Simulation summary

r2SCAN+D3(BJ) predicts that C2H4N2Te2 [No. 14] has a calculated bandgap of 1.16 eV.
PBEsol+SOC predicts that Mn2V2Cr3Ru [Pmmm] (remark: doubtful) has a total magnetic moment per atom of 0.22 μB per atom.
optPBE-vdW predicts that BaSr2O3 [No. 15] (remark: doubtful: it includes the strain energy of another functional's geometry) has a formation enthalpy of -2.92 eV/atom.
DFT (PBEsol) predicts that HfMo2Se8 [No. 164] (remark: doubtful: the gap is so narrow that the bands may be inverted) has a direction-averaged hole mass m_h (harmonic mean) of 0.495 m_e.
DFT (PBEsol) predicts that ScMnAsO [No. 129] (collinear uudd ordering) (remark: doubtful) has an energy difference ΔE with respect to the FM-initialised solution of 48.74 meV per Mn atom.
DFT (r2SCAN) predicts that SrPdF6 [No. 166] has a formation enthalpy of -2.58 eV/atom.
DFT (LDA) predicts that C4H4O2 [P-1] (remark: doubtful) has a m_e* of 3.81 m_e.
SevenNet-l3i5 (machine-learned potential) gives 3R-AgScO2 a bulk modulus of 124 GPa.
HISS predicts that CoPt3 [P4/nmm] has a total magnetic moment per atom of 0.90 μB per atom. Measurements on Co0.25Pt0.75 (Pm-3m) find a saturation moment per atom of 0.7 μB.
DFT (LDA) predicts that MgGa2SiAs4 [No. 39] (remark: doubtful: it includes the strain energy of another functional's geometry) has an energy difference ΔE with respect to the I-42m ordered configuration of 24.04 meV atom⁻¹.
r2SCAN+D3(BJ) gives α-CF4 [No. 15] (biaxially strained by +0.5% in the (001) plane) an average volume per atom of 12.7 Å³ per atom. As measured, unstrained CF4 (C2/c) has a volume of 13.32 Å³/atom (diffraction).
SevenNet-0+D3(BJ) (machine-learned potential) predicts that TaCl3Br [No. 12] has a frequency of the lowest Γ-point optical mode (negative values denote imaginary frequencies) of 33.69 cm⁻¹.
hybrid DFT (HSE06) predicts that TiTaCo3Cu [No. 160] has a calculated bandgap of 0.00 eV.
DFT (r2SCAN) gives W4Ru3Al [No. 47] an average volume per atom of 15.0 Å³ per atom.
LAK predicts that chalcopyrite CdGeAs2 [No. 122] (at p = 1 GPa) has an average volume per atom of 26.4 Å³ per atom.
hybrid DFT (HSE06) predicts that CoNi2Ag3Al6 [No. 6] (remark: doubtful: it includes the strain energy of another functional's geometry) has a formation enthalpy of -0.29 eV/atom.
DFT (PBEsol) predicts that Y5HfN6 [C2/m] has a Debye characteristic temperature from elastic data of 609.3 K.
vdW-DF-C09 gives Hf2VS4Te2 [No. 156] a DOS within ~0.2 eV of E_F of 0.387 states/eV per atom, a spin polarization P close to the Fermi level of 57.14 % and a highest spin moment of any atom of 1.349 μ_B.
DFT (r2SCAN) predicts that MnZnGa4O8 [No. 216] (biaxially strained by +2% in the (111) plane) has a m_e* of 0.25 m_e.
DFT (r2SCAN) predicts that CaYPd4Si2P2 [P4mm] (+3% uniaxial strain along [110]) has a DOS within ~0.2 eV of E_F of 0.394 states/eV per atom, a strain energy E_s of 4.349 meV atom⁻¹ and a uniaxial tensile stress (negative in compression) of 2.626 GPa.
PET-OMat-S+D3(BJ) (machine-learned potential) predicts that 84R-SiC [R3m] has a formation enthalpy of -0.31 eV/atom. Experimentally, SiC (β, cubic, F-43m) has a formation enthalpy of -65.3 kJ/mol (298 K).
DFT (LDA) predicts that Os2Co3Ge [P-3m1] has a total magnetic moment per atom of 0.06 μB per atom.
DFT (r2SCAN) gives Mo4Ru6CoNi [No. 8] (ε_[001] = -1.5%, uniaxial) a longest center-to-vertex distance in the Ru coordination polyhedron of 2.743 Å and an avg. transverse strain ε_T of 0.514 %.
DFT (LDA) predicts that HfZrMoSe6 [R3] has a total magnetic moment per atom of 0.00 μB per atom.